Simulation summary

With HISS, we obtain for Rh2In3 (P-3m1) (uniaxial [0001] strain of -1.6%) a mean atomic volume of 18.7 Å3/atom.
With optPBE-vdW, we obtain for AgCu2 (I4/mmm) a mean atomic volume of 14.2 Å3/atom.
With r²SCAN+D3(BJ), we obtain for SnPt2S2Se4 (C2/m) a mean atomic volume of 22.1 Å3/atom.
Calculations on RbZnP (P63/mmc) with HSE yield a mean atomic volume of 26.6 Å3/atom.
With r²SCAN, we obtain for Ca2La4Hf2ON (I4/mmm) a mean atomic volume of 25.5 Å3/atom.
With HSE, we obtain for SnTaNbO6 (Cm) (+0.5% biaxial strain in the (001) plane) a mean atomic volume of 15.1 Å3/atom.
Calculations on TaIr2Cu (Immm) with HSE yield a mean atomic volume of 14.4 Å3/atom.
With HSE, we obtain for LiIn3 (I4/mmm) a mean atomic volume of 23.3 Å3/atom.
Calculations on Ga6PAs5 (P-4m2) with GFN1-xTB (tight binding) yield a mean atomic volume of 23.8 Å3/atom.
With GGA-PBEsol, we obtain for zinc-blende GaSb (F-43m) (-2% biaxial strain in the (001) plane) a mean atomic volume of 27.9 Å3/atom.
With HISS, we obtain for ScInY2N4 (C2/m) a mean atomic volume of 13.1 Å3/atom.
Calculations on Hf2CN (Pnnm) with HSEsol yield a mean atomic volume of 11.8 Å3/atom.
With AM05+U, we obtain for NdIr2 (Fd-3m) a mean atomic volume of 18.2 Å3/atom. As measured, it has a volume of 18.33 Å³/atom (diffraction).
With WC, we obtain for Ba2SrS3 (P-3m1) a mean atomic volume of 30.2 Å3/atom.
With GGA-PBEsol, we obtain for ScAlN2 (C2/m) a mean atomic volume of 9.8 Å3/atom.
With r²SCAN, we obtain for Zr5MoN6 (P-3m1) a mean atomic volume of 11.7 Å3/atom.
Calculations on Al2Ga2SbAs3 (Pmm2) with DFT-LDA yield a mean atomic volume of 23.7 Å3/atom.
Calculations on Cu2Al2SeSTe2 (C2) (uniaxial [010] strain of +1.5%) with optB88-vdW yield a mean atomic volume of 24.4 Å3/atom.
Calculations on BiGaF6 (R-3) (biaxially strained by -0.5% in the (11-20) plane) with DFT-LDA yield a mean atomic volume of 13.3 Å3/atom.
Calculations on Ti5Al2 (C2/m) (at 6 gigapascals) with HISS yield a mean atomic volume of 15.7 Å3/atom.
With PET-OMat-S (machine-learned potential), we obtain for Cs3NbSeTe3 (R3m) a mean atomic volume of 49.2 Å3/atom.
With PET-OMAD-S (machine-learned potential), we obtain for K2MgGeTe4 (I-42m) a mean atomic volume of 31.9 Å3/atom.
With MACE-MPA-0 (machine-learned potential), we obtain for ordered Ge0.5Si3.5C (R3m) (at 4 gigapascals) a mean atomic volume of 15.8 Å3/atom.
With GGA-PBEsol, we obtain for Zr2TiCo6Ge3 (Immm) a mean atomic volume of 13.0 Å3/atom.
With GGA-PBEsol, we obtain for YScInN3 (I4mm) (biaxially strained by +0.8% in the (001) plane) a mean atomic volume of 12.9 Å3/atom.
Calculations on Hg2Cd2S3Te (R3m) with GGA-PBEsol yield a mean atomic volume of 27.1 Å3/atom.
Calculations on Zr2AlIn (I4/mmm) with MACE-MPA-0 (machine-learned potential) yield a mean atomic volume of 20.7 Å3/atom.
Calculations on PtGe (platinum monogermanide) (P213) with MS-PBEl yield a mean atomic volume of 16.1 Å3/atom. In the lab, PtGe (Pnma) shows a volume of 16.08 Å³/atom (diffraction).
With r²SCAN, we obtain for Ba2SrAl2AsP3 (Cm) a mean atomic volume of 26.9 Å3/atom.
Calculations on RbHg2InSe4 (I222) with PET-MAD-S 1.6+D3(BJ) (machine-learned potential) yield a mean atomic volume of 31.4 Å3/atom.
With PET-MAD-S 1.6 (machine-learned potential), we obtain for AuCoO2 (P63/mmc) a mean atomic volume of 10.9 Å3/atom.
Calculations on Au2Cu (I4/mmm) with HSE yield a mean atomic volume of 15.8 Å3/atom.